## lutetium yttrium aluminum oxide (LuYAl₂O₆) [P4/mmm, no. 123]
PBEsol+U results
mean atomic volume: 9.8 Å³/atom

## Rb₂Mg₂SbBi [P4mm, no. 99], +2% [001] uniaxial strain, lateral dimensions fixed
PBE results
remark: without LO-TO splitting
ω_max(Γ): 242 cm-1

## ZnO [P63/mmc]
rigid-ion Morse (force field) results
remark: doubtful: it includes the strain energy of another functional's geometry
energy difference ΔE with respect to the wurtzite phase: 344.9 meV atom⁻¹

## alpha-LiFeO2-type LiInO₂, uniaxial strain ∥ [001]: +1%
LDA results
strain energy: 0.113 meV atom⁻¹
uniaxial stress (+ tensile, − compressive): 0.637 GPa

## InGa5Al2Sb8 [Cm]
PET-OMat-S+D3(BJ) (machine-learned potential) results
formation energy from the elements: -0.06 eV per atom

## indium sulfide (In₂S₃) [R3̄c, no. 167], biaxially strained by +3% in the (112̄0) plane
PBEsol results
calculated E_gap: 0.30 eV
measured: unstrained In2S3 (I41/amd): band gap = 1.96 eV

## intermetallic FeCoPdNi [Pmmm, no. 47], uniaxial strain ∥ [100]: -3%
r²SCAN results
magnetic moment per atom: 1.45 μ_B/atom
measured: unstrained FeCoPdNi (alloy, Fm-3m): saturation moment per atom = 1.453 μB (50 K, isothermal magnetization)

## Na₂BaMgPNO₈ [P3, no. 143], uniaxial strain ∥ [112̄0]: +3.6%
rev-vdW-DF2 results
calculated E_gap: 4.21 eV

## Na₄SrS₂F₂ [P4/mmm, no. 123]
r2SCAN+D3(BJ) results
remark: doubtful
harmonic average of the effective mass of holes over crystal directions: 1.892 mₑ

## ordered CdSe₀.₂₅Te₀.₇₅ [P3m1, no. 156], biaxially strained by +2% in the (0001) plane
PBEsol results
mean atomic volume: 33.4 Å³/atom

## Ru2Co [P-3m1]
r²SCAN results
magnetic moment per atom: 0.56 μ_B/atom

## trigonal Se, uniaxial strain ∥ [11̄00]: -4.5%
PBE+D3(BJ) results
mean atomic volume: 23.9 Å³/atom
measured: unstrained Se (P3121): volume = 27.26 Å³/atom (diffraction)

## Ca₂NCl [P3̄m1, no. 164]
HSE06@PBE results
calculated smallest direct gap: 3.515 eV

## TiHfO4 [Pnc2]
PET-OMat-S (machine-learned potential) results
mean atomic volume: 11.5 Å³/atom

## intermetallic FeCoNi [Pmm2, no. 25]
PBE results
remark: doubtful: it includes the strain energy of another functional's geometry
formation energy from the elements: -0.01 eV per atom

## Sc4GaN5 [R-3m]
PBEsol results
formation energy from the elements: -1.67 eV per atom

## intermetallic CaFeCoBi₂ [I4̄m2, no. 119]
PET-OMat-S (machine-learned potential) results
lowest Γ-point phonon frequency excluding acoustic modes (imaginary reported as negative): 55.93 cm-1

## LaMn3Si2 [P6/mmm], spins ferromagnetic
LDA results
calculated E_gap: 0.00 eV

## barium magnesium cobalt fluoride (Ba₂Mg₂CoF₁₀) [C2/m, no. 12]
PBE+U results
magnetic moment per atom: 0.00 μ_B/atom

## ordered In₀.₅Al₀.₅N [P3m1, no. 156], under 20 GPa pressure
GW (G₀W₀@PBE) results
calculated E_gap: 2.31 eV
measured: In0.5Al0.5N (alloy, wurtzite, P63mc): optical gap = 2.56 eV (film, sputtered on sapphire, degenerate n-type 10^20-10^21 cm-3, Burstein-Moss shifted)

## intermetallic Ru₂CoNi [R3̄m, no. 166]
MACE-MPA-0 (machine-learned potential) results
elastic stiffness constant C44: 120.1 GPa
νH: 0.276
longitudinal wave velocity of the polycrystalline aggregate: 6.269 km s⁻¹
polycrystalline transverse sound velocity: 3.488 km s⁻¹
Debye temperature from elastic wave velocities: 497.2 K

## barium hafnium titanium oxide (Ba₃HfTi₂O₉) [P4/mmm, no. 123]
PBEsol results
me*: 0.63 mₑ

## BeMg₂S₂Se [P3m1, no. 156]
PBE results
harmonic average of the effective mass of holes over crystal directions: 0.578 mₑ

## magnesium telluride (MgTe₃) [P4̄2₁m, no. 113], biaxially strained by -1% in the (001) plane
PET-MAD-S 1.6 (machine-learned potential) results
mean atomic volume: 34.2 Å³/atom

## ordered NbS₁.₅Se₀.₅ [P3m1, no. 156]
PBE+D3(BJ) results
formation energy from the elements: -1.08 eV per atom

## TaSbS₅ [I4mm, no. 107], under 20 GPa pressure
PBEsol results
mass per unit volume: 5.458 g/cc
mean nearest-neighbour distance: 2.281 Å
mean distance d_avg of the 2 nearest atoms from the S site: 2.361 Å

## lead cobalt zinc sulfide (Pb₂CoZnS₄) [P4/mmm, no. 123]
PBEsol results
magnetic moment per atom: 0.22 μ_B/atom

## Zr2Si3Ge5 [R3m]
PET-MAD-S 1.6 (machine-learned potential) results
formation energy from the elements: 0.14 eV per atom

## Ta2B [I4/mcm]
SevenNet-l3i5 (machine-learned potential) results
mean atomic volume: 13.8 Å³/atom
measured: volume = 13.56 Å³/atom (diffraction)

## cadmium indium aluminum oxide (Cd₂InAlO₅) [P6₃/mmc, no. 194], constrained to the Zn₂InAlO₅ lattice
r²SCAN results
mean nearest-neighbour distance: 1.934 Å
mean distance d_avg of the 4 nearest atoms from the Cd site: 2.047 Å

## ordered Mg₀.₅Zn₀.₅O [Pmn2₁, no. 31], uniaxial strain ∥ [010]: +3%
PBE results
calculated E_gap: 1.73 eV
measured: Mg0.5Zn0.5O (alloy, P63mc): band gap = 4.5 eV (film)

## Zr2Cd [I4/mmm]
PBE results
lowest Γ-point phonon frequency excluding acoustic modes (imaginary reported as negative): 93.77 cm-1